SrTeI in P4/nmm
functional: r²SCAN
cell volume per atom: 36 Å^3/atom

AgMnF4 in P-1
functional: r2SCAN+U
cell volume per atom: 14 Å^3/atom

Mn6Ru2Cu in I4/mmm
functional: GGA-PBE
volumetric mass density: 8.46 g/cc
energy relative to the most stable decomposition products: 90 meV atom⁻¹
cohesive energy: 4.41 eV atom⁻¹
D(EF): 0.69 per eV per atom

GeCl4 in I-43m
functional: r2SCAN+D4
cell volume per atom: 34 Å^3/atom
experimental value: GeCl4 (P21/c): volume = 29.76 Å³/atom (193 K, diffraction)

YScO3 in R-3
functional: r²SCAN
volumetric mass density: 4.63 g/cc
energy relative to the most stable decomposition products: 61 meV atom⁻¹
cohesive energy: 7.14 eV atom⁻¹
experimental value: YScO3 (perovskite, Pnma): density = 4.931 g/cm³ (from unit-cell volume)

PaO2F in Fm-3m
functional: r²SCAN
bulk modulus K: 282 GPa

Li4SiS4 in P42/nmc
functional: r²SCAN
E_f: -1.3 eV atom⁻¹

Li2GeTeO6 in C2
functional: r²SCAN
volumetric mass density: 4.81 g/cc
cohesive energy: 4.38 eV atom⁻¹

TlNiCl3 in Pm-3m
functional: r2SCAN+U+rVV10
maximum atomic magnetic moment μ_max: 1.63 μB
net magnetization: 0.00 T
energy by which FM order is favored over the best competing order: -139 meV per magnetic atom

rhombohedral LaFeO3
functional: r2SCAN+U
computed Eg: 2.8 eV

La2Ti4O11 in C2/m
functional: r²SCAN
net magnetic moment μ: 0.0 μB per atom

Li2Lu2FeO5 in P21/m
functional: r²SCAN
remark: the magnetic order is undecided
net magnetic moment μ: 0.0 μB per atom

Ba2InOsO6 in Fm-3m
functional: r²SCAN
volumetric mass density: 8.03 g/cc
cohesive energy: 5.37 eV atom⁻¹

Li3AgGe in P63/mmc
functional: a search for other structures (r2SCAN+rVV10, from learned potentials' guesses)
ΔE from this crystal to the lowest-energy alternative found by structure search: -80 meV atom⁻¹

YMn2Co3 in P6/mmm
functional: r²SCAN
cell volume per atom: 15 Å^3/atom

Sr2FeSnO6 in P21/c
functional: r2SCAN+U
E_f: -2.3 eV atom⁻¹